Calculated properties

We ran DFT-HSE06 on a neutral aluminum-site vacancy (site 1 of 2) in monoclinic ordered AlTa0.5Nb0.5O4 in Cm (36-atom supercell) and found that its theoretical largest spacing between adjacent energy levels near the Fermi level is 2.809 eV, its theoretical HOMO-LUMO energy gap ΔE_HL is 1.896 eV, its cell spin magnetic moment is 3 μB and its highest spin magnetic moment among all atomic sites is 0.764 μB. When AgInPtO4 in Imma is calculated with DFT-HSE06, the theoretical largest spacing between adjacent energy levels near the Fermi level is 1.982 eV and the theoretical HOMO-LUMO energy gap ΔE_HL is 1.982 eV. When Se substituting for At (2-fold site) in a sheet of LaAt3 (1 in 24) is calculated with DFT (LDA), the theoretical largest spacing between adjacent energy levels near the Fermi level is 1.696 eV and the theoretical HOMO-LUMO energy gap ΔE_HL is 0.000 eV. We ran N12 on monoclinic RuK2F2Cl4 in C2/m (remark: doubtful) and found that its theoretical largest spacing between adjacent energy levels near the Fermi level is 1.113 eV. When an indium-on-tin substitution in a sheet of SnO2 (1/12 substitution) is calculated with DFT-HSE06, the theoretical largest spacing between adjacent energy levels near the Fermi level is 3.483 eV, the cell spin magnetic moment is 1 μB and the highest spin magnetic moment among all atomic sites is 0.148 μB. We ran PBEsol+D3 on N5S5Cl in C2/c and found that its theoretical largest spacing between adjacent energy levels near the Fermi level is 1.283 eV and its theoretical HOMO-LUMO energy gap ΔE_HL is 1.283 eV. Measurements on Ga2SeTe2 (defect zincblende, vacancies without long-range order, F-43m) find a band gap of 1.27 eV (optical transmission and reflectance). We ran TM on monoclinic Ga2SeTe2 in Cc and found that its theoretical largest spacing between adjacent energy levels near the Fermi level is 1.411 eV and its theoretical HOMO-LUMO energy gap ΔE_HL is 1.411 eV. We ran DFT-HSE06 on I substituting for Te in Fr2ZnTe2 in C2/c (1 in 12) and found that its theoretical largest spacing between adjacent energy levels near the Fermi level is 2.329 eV and its theoretical HOMO-LUMO energy gap ΔE_HL is 0.000 eV. When rhombohedral Zn5HgCdTe7 in R3m is calculated with DFT-HSE06, the theoretical largest spacing between adjacent energy levels near the Fermi level is 1.315 eV and the theoretical HOMO-LUMO energy gap ΔE_HL is 1.315 eV. When triclinic Sn5Ge3Si6 in P1 is calculated with r2SCANh, the theoretical largest spacing between adjacent energy levels near the Fermi level is 0.658 eV and the theoretical HOMO-LUMO energy gap ΔE_HL is 0.658 eV. When Sc2Ga3AlN6 in C2/m is calculated with r2SCAN+SOC, the theoretical largest spacing between adjacent energy levels near the Fermi level is 2.123 eV and the theoretical HOMO-LUMO energy gap ΔE_HL is 2.123 eV. When a two-dimensional crystal of Pt3Se4Te2 is calculated with HISS, the theoretical largest spacing between adjacent energy levels near the Fermi level is 1.698 eV and the theoretical HOMO-LUMO energy gap ΔE_HL is 1.698 eV.